Simulation summary

MgMoF8 (space group P2/c)
functional: HSE06+D3
theoretical electronic band gap: 4.28 eV

ZnRu2Ba2Sb4 (space group #115)
functional: r2SCAN
E_f: -0.57 eV atom⁻¹

CaCSbF (space group #6)
functional: r2SCAN
volume per atom: 19.1 A^3/atom

Bi2SnS5 (space group C2/m)
functional: r2SCAN
volume per atom: 24.9 A^3/atom

HfGaCoS5 (space group #2)
functional: r2SCAN+rVV10
volume per atom: 19.0 A^3/atom

CaC2-III
functional: DD-r2SCANH
bandgap difference (lowest direct − fundamental, DD-r2SCANH): 0.67 eV

Mn2Y2O5 (space group #58)
functional: HSE06
volume per atom: 13.6 A^3/atom

FeNi4GeTe2 (space group R3m)
functional: r2SCAN
remark: the magnetic order is undecided
maximum atomic magnetic moment μ_max: 2.58 μB
saturation magnetic polarisation Js: 0.00 T
spin polarization ratio at the Fermi energy (absolute value): 0.00 %
FM stabilisation energy against the most favourable competing order: -2.6 meV per magnetic atom

FePd2Ge3 (space group Pnma)
functional: r2SCAN
theoretical density: 8.80 g/cm³
atomisation energy per atom: 4.33 eV atom⁻¹
density of states at the Fermi level: 0.268 per eV per atom

CuCo4C4 (space group #164)
functional: r2SCAN
E_f: 0.19 eV atom⁻¹

Sr3As4O12I2 (space group #147)
functional: r2SCAN+rVV10
E_f: -1.98 eV atom⁻¹

Zr3CoS6 (space group #7)
functional: r2SCAN
net magnetic moment μ: 0.00 μ_B/atom

CoFeTi2Si (space group #8)
functional: r2SCAN
volume per atom: 13.0 A^3/atom

TaRuO5 (space group #14)
functional: r2SCAN+rVV10
theoretical density: 7.71 g/cm³
ΔE vs. competing phases: 16 meV per atom
atomisation energy per atom: 6.27 eV atom⁻¹

BiPt5La2 (space group #164)
functional: r2SCAN
volume per atom: 22.7 A^3/atom

Cu2SiS3 (space group Imm2)
functional: AFQMC on cohesion (against r2SCAN)
AFQMC correction to the cohesive energy: 0.01 eV atom⁻¹

NiBi3O6 (space group #1)
functional: r2SCAN+U+rVV10
E_f: -1.26 eV atom⁻¹

MoN (space group Cmc21)
functional: r2SCAN
E_f: -0.52 eV atom⁻¹
experimental value: MoN (phase not stated): formation enthalpy = -17 kcal/mol

BaO (space group #87)
functional: r2SCAN
volume per atom: 31.6 A^3/atom

Co6CrTi3Si2 (space group #156)
functional: r2SCAN
volume per atom: 12.2 A^3/atom

Au2SrO4 (space group #88)
functional: HSE06
theoretical electronic band gap: 3.28 eV

KFeO2 (space group Cc)
functional: r2SCAN
volume per atom: 19.8 A^3/atom
experimental value: KFeO2 (Pbca): volume = 15.55 Å³/atom (diffraction)

Fe6Ba4O13 (space group #217)
functional: r2SCAN+U
maximum atomic magnetic moment μ_max: 3.69 μB
saturation magnetic polarisation Js: 0.00 T
FM stabilisation energy against the most favourable competing order: -314 meV per magnetic atom

orthorhombic perovskite PbSrO3
functional: r2SCAN
net magnetic moment μ: 0.00 μ_B/atom